* cubic Sc4NO3 (space group Pm-3m): GAM bulk modulus 171 GPa
* CoPd4Zn (space group P4/mmm), at 12 GPa: LDA volume 12.6 Å³/atom
* cubic VRhTe (space group F-43m): SOGGA density of states within about 0.2 eV of the Fermi level 1.336 states/eV per atom, mean Fermi velocity 1.733 10⁵ m/s, spin polarisation near the Fermi level 99.97 %, shear modulus (Hill average) 26.90 GPa, Young's modulus (Hill average) 75.89 GPa, elastic constant C11 169.5 GPa
* tetragonal Ta5Mn4Ir (space group P4/mmm): r2SCAN density 15.06 g/cm³, mean distance to the nearest neighbour 2.641 Å, lattice constant a 3.039 Å, mean distance from the Ir site to its 8 nearest neighbours 2.794 Å
* tetragonal ordered Hf0.5Ti0.5Ag5 (space group I4/mmm), -0.5% uniaxial strain parallel to [001]: AM05 density of states within about 0.4 eV of the Fermi level 0.572 states/eV per atom
* tetragonal Bi2OSe2 (space group P4/nmm), pressurized to 2 GPa: vdW-DF-cx mean electron effective mass 0.18 m_e
* monoclinic FeIrZn4 (space group C2/m): HSE06 computed band gap 0.00 eV
* orthorhombic CdZnSnO4 (space group Pmma), -2% uniaxial strain parallel to [001]: optB88-vdW (remark: doubtful) hole mass (harmonic mean over directions) 3.304 m_e
* triclinic Zn2Sn2BiAsSb2 (space group P1), +2.4% axial strain along [001] at fixed cross-section: PBEsol mean distance to the nearest neighbour 2.599 Å, shortest distance from Sn to its first shell of neighbours 2.680 Å, longest distance from Sn to its first shell of neighbours 2.918 Å
* tetragonal Yb4Bi2O (space group I4/mmm): MACE-MPA-0 (machine-learned potential) shear modulus (Hill average) 41.17 GPa, Young's modulus (Hill average) 101.2 GPa, elastic constant C11 125.3 GPa, elastic constant C12 36.80 GPa, elastic constant C13 33.13 GPa, elastic constant C33 107.1 GPa
* monoclinic ordered TaW0.25Mo0.75 (space group C2/m): r2SCAN density 14.85 g/cm³, mean distance to the nearest neighbour 2.782 Å, lattice constant a 9.119 Å, lattice constant b 6.445 Å, lattice constant c 10.18 Å, β of the conventional cell 116.6 °
* CaNiF6 (space group R-3), +3.6% biaxial strain in the (11-20) plane: PBEsol (remark: doubtful: two programs disagree under PBEsol) reflectance at 589 nm 11.26 %, refractive index at 589 nm 2.003
* tetragonal ordered In0.6Ga0.4P (space group P4/mmm): r2SCAN volume 20.8 Å³/atom
* CoPd3 (space group P4/nmm): HSE06 (remark: doubtful) largest spin moment on one atom 2.278 μB; vs experimental value: CoPd3 (alloy, Fm-3m): ordered moment 2 μB (for Co, neutron diffuse scattering)
* MgNi4Zn3 (space group P4/mmm): r2SCAN density 7.885 g/cm³, mean distance to the nearest neighbour 2.490 Å, lattice constant a 3.871 Å, lattice constant c 6.398 Å, mean distance from the Ni site to its 12 nearest neighbours 2.587 Å
* SrCuAs (space group I41md): PBEsol elastic constant C33 150.7 GPa, elastic constant C44 37.62 GPa, Poisson's ratio (Hill average) 0.246, longitudinal speed of sound in a polycrystal 4.558 km/s, transverse speed of sound in a polycrystal 2.647 km/s, elastic Debye temperature 313.2 K